| Compound | Symmetry | Case | Functional | Remark | Result | expt. |
|---|---|---|---|---|---|---|
| YClBr₂ | C2/m, no. 12 | +1.5% equibiaxial strain in (001) | HSE06+D3 | - | length of lattice vector a 7.263 angstrom; b lattice parameter 12.23 angstrom; cell parameter along the c axis 6.915 angstrom; density 3.263 g/cm³; mean distance to the closest neighbouring atom 2.725 angstrom; minimum first-shell coordination distance d_min of Y 2.647 angstrom | - |
| Al₂PtNi | P4/mmm, no. 123 | at the lattice parameters of RuPtAl₂ | GGA-PBEsol | - | calculated VBM–CBM gap 0.00 eV | - |
| SnGe₃Si₆ | I-4m2, no. 119 | - | GGA-PBEsol | without LO-TO splitting | ω_max(Γ) 466 cm⁻¹ | - |
| TaNb | Cmmm, no. 65 | at the lattice parameters of NbMo | AM05 | - | DOS within ~0.2 eV of EF 1.320 states/eV per atom; average Fermi velocity 5.652 10⁵ m/s; ħω_p (directional average) 9.300 eV; (ρλ)_avg over directions 3.984 10⁻¹⁶ Ω m² | - |
| MgCa₄Te₃S₂ | Imm2, no. 44 | - | HSE06 hybrid DFT | - | density 3.796 g/cm³; mean distance to the closest neighbouring atom 2.905 angstrom; length of lattice vector a 4.203 angstrom; b lattice parameter 6.168 angstrom; cell parameter along the c axis 21.31 angstrom; average distance between S and its 6 nearest neighbours 2.947 angstrom | - |
| MgBe2SeS2 | Cc | -2.4% uniaxial strain along [001] | PBE0-1/3+SOC | - | volume per atom 17.4 A^3/atom | - |
| Cs5AgI4 | I4/mmm | - | GGA-PBEsol | - | elastic stiffness coefficient c13 2.32 GPa; elastic stiffness coefficient c33 22.88 GPa; elastic stiffness coefficient c44 2.03 GPa; Poisson's ratio from the Hill-averaged bulk and shear moduli 0.305; aggregate compressional wave velocity VP 1.964 km s⁻¹; transverse acoustic velocity vT in polycrystalline form 1.040 km s⁻¹ | - |
| Ba4Mg2BiAsSb2 | Pm | - | GGA-PBEsol | without LO-TO splitting | ω_max(Γ) 261 cm⁻¹ | - |
| AlSc₂YN₄ | R-3m, no. 166 | -1.6% equibiaxial strain in (10-10) | HSE06 hybrid DFT | - | volume per atom 11.1 A^3/atom | - |
| ZrSi₃C₄ | R3m, no. 160 | - | optB88-vdW | doubtful: it includes the strain energy of another functional's geometry | enthalpy of formation -0.15 eV/atom | - |
| Ga₂Te₃ | I4₁md, no. 109 | -1.5% equibiaxial strain in (001) | r2SCAN+D3(BJ) | - | calculated VBM–CBM gap 1.23 eV | unstrained Ga2Te3 (sphalerite, F-43m): band gap 1.35 eV (298 K) |
| YNaAs₂O₇ | C2, no. 5 | ε_[100] = +1%, uniaxial | r2SCAN meta-GGA | without LO-TO splitting | ω_max(Γ) 914 cm⁻¹ | - |
| MgMoN2 | P63/mmc | +1.5% biaxial strain in the (10-10) plane | HSE06 hybrid DFT | - | calculated VBM–CBM gap 1.26 eV | - |
| Al₃CuTi | P3m1, no. 156 | - | HSE06 hybrid DFT | - | lowest Γ-point phonon frequency excluding acoustic modes (imaginary reported as negative) 133.1 cm⁻¹ | - |
| AlGa₃PN₃ | Pm, no. 6 | ε_[100] = +1.6%, uniaxial | GGA-PBEsol | - | ΔE vs. the undeformed cell 2.847 meV atom⁻¹; uniaxial stress (tension positive) 4.373 GPa | - |
| Sn₄PbSe₅ | R-3m, no. 166 | - | r2SCAN meta-GGA | - | calculated VBM–CBM gap 0.00 eV | - |
| CaLi₄N₂ | I4₁/amd, no. 141 | - | GGA-PBEsol | without LO-TO splitting | ω_max(Γ) 792 cm⁻¹ | - |
| TiHf₃CN₃ | Amm2, no. 38 | - | HISS+SOC | - | volume per atom 11.2 A^3/atom | - |
| CaPdCuGe2 | I-4m2 | - | GGA-PBEsol | - | volume per atom 17.8 A^3/atom | - |
| w-BN | P63mc | +2.4% uniaxial strain along [11-20] | PET-MAD-S 1.6 (machine-learned potential) | - | ΔE vs. the undeformed cell 9.029 meV atom⁻¹; uniaxial stress (tension positive) 19.89 GPa | - |
| ZnMgS₂ | Pna2₁, no. 33 | -0.5% equibiaxial strain in (001) | GGA-PBEsol | - | lowest Γ-point phonon frequency excluding acoustic modes (imaginary reported as negative) 70.17 cm⁻¹; average electronic part of the relative permittivity 4.987; zero-frequency electronic refractive index (directional average) 2.233 | - |
| RhPrSi | P4/nmm, no. 129 | - | GGA-PBEsol | - | DOS within ~0.2 eV of EF 2.030 states/eV per atom; degree of spin polarisation around EF 85.57 %; maximum spin magnetic moment on a single atom 1.982 μB | - |
| Ca₂AsPS₆ | R3, no. 146 | -1% equibiaxial strain in (0001) | MACE-MPA-0+D3(BJ) (machine-learned potential) | without LO-TO splitting | ω_max(Γ) 520 cm⁻¹ | - |
| Pd₃Co₂MnTi₃Zr₃ | Cmm2, no. 35 | - | SevenNet-l3i5 (machine-learned potential) | - | VRH shear modulus G 24.98 GPa; polycrystalline Young's modulus (Hill) 70.77 GPa; highest Γ-point phonon frequency of the simulation cell 233.1 cm⁻¹; energy relative to the composition-weighted average of ZrTiCoPd and ZrTiMnPd in their P4mm forms -8.446 meV atom⁻¹; Poisson's ratio from the Hill-averaged bulk and shear moduli 0.417; aggregate compressional wave velocity VP 4.739 km s⁻¹ | - |
| Ga3AlN3As | Pm | +1.2% biaxial strain in the (001) plane | GGA-PBEsol | without LO-TO splitting | ω_max(Γ) 600 cm⁻¹ | - |
| IrDySi₃ | I4mm, no. 107 | ε_[100] = +1%, uniaxial | r2SCAN meta-GGA | doubtful: the cells may be in different spin or electronic states, so their differences needn't come from the stated change | magnetization M 0.93 μB per atom | - |
| Ga₂Pd₂ScBa | P-3m1, no. 164 | at the lattice parameters of BaYPd₂Ga₂ | r2SCAN meta-GGA | - | DOS within ~0.2 eV of EF 0.793 states/eV per atom; ħω_p (directional average) 3.733 eV; unscreened plasma energy in the basal plane 4.418 eV; (ρλ)_avg over directions 16.48 10⁻¹⁶ Ω m²; in-plane ρ0 × λ (⊥ c) 12.25 10⁻¹⁶ Ω m²; c-axis resistivity–mean free path product 53.25 10⁻¹⁶ Ω m² | - |
| AgAlSeS | P3m1, no. 156 | - | r2SCAN meta-GGA | - | lowest Γ-point phonon frequency excluding acoustic modes (imaginary reported as negative) 14.94 cm⁻¹ | - |
| La2Y2O4TeSe | Amm2 | - | AM05 | - | effective mass of electrons 3.68 m0 | - |
| NbTaAsP₃ | Cm, no. 8 | - | AM05 | doubtful: it includes the strain energy of another functional's geometry | enthalpy of formation -0.70 eV/atom | - |
| Sn₂ZrHf₃ | P-4m2, no. 115 | -1.5% equibiaxial strain in (001) | GGA-PBEsol | - | DOS within ~0.2 eV of EF 0.642 states/eV per atom; ΔE vs. the undeformed cell 5.033 meV atom⁻¹; avg. in-plane stress (+ = tension) -2.355 GPa | - |
| R-phase FeBiO₃ | - | -1% equibiaxial strain in (0001) | MACE-MPA-0 (machine-learned potential) | - | volume per atom 13.0 A^3/atom | unstrained FeBiO3 (R3c): volume 12.47 Å³/atom (295 K, diffraction) |